Calculated properties

Crystal	Symmetry	Case	Theory	Remark	Result	experimental value
tetragonal Cu2V6CO	P4/mmm, #123	-1.5% (001) biaxial strain	PBE	-	perpendicular strain ε⊥ along the (001) normal 1.122 %	-
wurtzite aluminum antimonide	-	-	PBEsol	-	V/N 29 Å3/atom	AlSb (F-43m): volume 28.86 Å³/atom (diffraction)
orthorhombic RuLi3C4	Immm, #71	in the Sc3RuC4 lattice	PBEsol	-	calculated energy gap 0.0 eV	-
Ag4AsI	I4/mmm	-	WC	-	N(E) within ~0.2 eV of EF 0.373 states/eV per atom	-
rhombohedral Ni4GeSi3	R3, #146	-	PBE	without LO-TO splitting	maximum zone-center phonon frequency (no LO-TO splitting) 353 cm⁻¹	-
orthorhombic HfCe2O6	Immm, #71	[100] axis strained by +3%, remaining dimensions unchanged	PET-OMat-S (machine-learned potential)	-	total energy per atom referenced to zero strain 9.518 meV/atom; σ (uniaxial, tension positive) 7.765 GPa	-
DyPtBi	F-43m	-	PBE	not the ground state	V/N 26 Å3/atom	-
tetragonal Sn2KPCl6	P4/mmm, #123	-	PBEsol	-	V/N 30 Å3/atom	-